Computed values

| Compound | Space group | System | Method | Remark | Result | observed |
|---|---|---|---|---|---|---|
| rhombohedral ordered Sc0.5Ga0.5N | R-3m, #166 | (11-20) slab, 9.3 Å film | GGA-PBEsol | - | electron affinity 2.90 eV | - |
| VCoCu | Imm2 | (010) surface, 10.5 Å film | r²SCAN+rVV10 | - | density of states at the Fermi level 1.019 states/eV per atom | - |
| InGa2Al2As5 | R3m | (11-20) surface, 4.1 Å film | GGA-PBEsol | - | calculated smallest direct gap 1.818 eV | - |
| orthorhombic PtPdSi2 | Pmn21, #31 | (100) slab, 5.3 Å film | GGA-PBE | doubtful: it includes the strain energy of another functional's geometry | surface energy 1.47 J/m2 | - |
| corundum-type Tl2O3 | - | V_Tl^{×} center, 30-atom cell | GGA-PBE | doubtful: the moment doesn't fit the electron count, so bands are partly filled on this k-mesh | net spin moment of the cell 3.125 μB; largest spin moment on one atom 0.514 μB | - |
| orthorhombic Co4Pt3Pd | Pmmm, #47 | - | MACE-MPA-0 (machine-learned potential) | - | shear modulus (Hill average) 104.7 GPa; Young's modulus (Hill average) 270.9 GPa; Poisson's ratio (Hill average) 0.293 | - |
| trigonal TiSi2TaC4 | P3m1, #156 | P_Si center (site 1 of 2), 25% P | GGA-PBEsol | - | density of states within about 0.4 eV of the Fermi level 0.358 states/eV per atom | - |
| tetragonal HfSnO4 | I41md, #109 | V_O^{×} center (next to 2 Hf and 1 Sn), 24-atom cell, from the pure elements | GGA-PBEsol | - | defect formation energy 4.49 eV | - |
| monoclinic BeCd4Se2Te3 | Cm, #8 | (010) slab, 6.5 Å film | PBEsol+D3 | doubtful: it includes the strain energy of another functional's geometry | surface energy 0.54 J/m2 | - |
| cubic RuAl2Co | Fm-3m, #225 | (110) slab, 6.2 Å film | MACE-MPA-0 (machine-learned potential) | - | surface energy 2.18 J/m2 | - |
| rhombohedral ordered Sn0.5Ge0.5Se0.5Te0.5 | R3m, #160 | (11-20) slab, 6.3 Å film | HSE06@PBE | - | ionization energy 5.02 eV | - |
| orthorhombic ordered Hf0.5Ti0.5Si2 | Amm2, #38 | (010) slab, 5.4 Å film | GGA-PBE | - | work function 4.48 eV | - |
| A-type La2O3 | - | - | r²SCAN | doubtful: it includes the strain energy of another functional's geometry | energy of formation -3.75 eV/atom | formation enthalpy -1793.7 kJ/mol (A-type hexagonal) |
| rhombohedral LuAl3O6 | R3, #146 | Hg_Lu center, 1 in 4 | r²SCAN | - | net spin moment of the cell 1 μB; largest spin moment on one atom 0.129 μB | - |
| cubic ordered Mg0.75Cd0.25S | Pm-3m, #221 | Li_i^{×} center, 32-atom cell | GGA-PBE | - | calculated widest gap near the Fermi level 0.574 eV; calculated gap between filled and empty levels 0.000 eV | - |
| rhombohedral AlBSb2 | R3m, #160 | (11-20) slab, 6.0 Å film | WC | - | work function 4.03 eV | - |
| monoclinic Ga4SnO8 | C2/m, #12 | - | GGA-PBE | doubtful: it includes the strain energy of another functional's geometry | energy of formation -1.71 eV/atom | - |
| 6H-ZnS | - | (10-10) slab, 10.8 Å film | HSE06@PBE | - | electron affinity 3.59 eV | ZnS (cubic, F-43m): electron affinity 3.9 eV (298 K) |
| rhombohedral ordered Sn0.25Si0.25Ge0.5 | R3m, #160 | V_Ge^{×} center (next to 1 Si and 3 Sn), 28-atom cell | GGA-PBE | - | density of states within about 0.4 eV of the Fermi level 0.225 states/eV per atom | - |
| triclinic HfTi6N7 | P-1, #2 | V_Ti^{×} center (site 2 of 3), 28-atom cell | r²SCAN | - | density of states within about 0.4 eV of the Fermi level 0.336 states/eV per atom | - |
| trigonal ordered Ta0.5Nb0.5C | P-3m1, #164 | (10-10) slab, 10.8 Å film | r²SCAN+SOC | - | density of states within about 0.2 eV of the Fermi level 0.403 states/eV per atom | - |
| MgZn2-type ZrOs2 | - | (10-10) slab, 4.5 Å film | r²SCAN | - | surface energy 2.83 J/m2 | - |
| rhombohedral BeGeAs2 | R3m, #160 | (11-20) slab, 3.8 Å film | PBE+rVV10L | - | electron affinity 4.42 eV | - |
| orthorhombic CuTaS3 | Pnma, #62 | - | GGA-PBEsol | - | volume 19.1 Å³/atom | volume 19.80 Å³/atom (diffraction) |
| monoclinic ordered Ge0.25Si0.75 | P21/m, #11 | V_Ge^{×} center (next to 3 Ge and 1 Si), 32-atom cell, Ge-rich | GGA-PBE | - | defect formation energy 2.23 eV | - |
| orthorhombic Ga5Al2Sb7 | Imm2, #44 | V_Sb^{×} center (site 4 of 4), 28-atom cell, from the pure elements | AM05 | doubtful: it includes the strain energy of another functional's geometry | defect formation energy 2.65 eV | - |
| orthorhombic ordered Ta0.5Nb0.5P | Imm2, #44 | V_Ta^{×} center, 36-atom cell, from the pure elements | GGA-PBE | doubtful: it includes the strain energy of another functional's geometry | defect formation energy 4.21 eV | - |
| monoclinic ordered NiCl1.5Br0.5 | C2/m, #12 | two-dimensional (2D) nanosheet, 1 layer | rev-vdW-DF2 | - | calculated band gap 0.74 eV | - |
| trigonal TiSnPtSe6 | P3m1, #156 | As_Se center (site 1 of 6), 1 in 24 | GGA-PBE | - | density of states within about 0.4 eV of the Fermi level 0.352 states/eV per atom | - |
| TaCr2 | P63/mmc | (10-10) surface, 12.6 Å film | PET-OMAD-S (machine-learned potential) | - | surface energy 3.22 J/m2 | - |
| hexagonal Tl2VCS | P-6m2, #187 | - | GGA-PBEsol | - | bulk modulus 80 GPa | - |
| orthorhombic IrNiSi2 | Pmn21, #31 | (100) slab, 7.0 Å film | MACE-MPA-0 (machine-learned potential) | - | surface energy 1.89 J/m2 | - |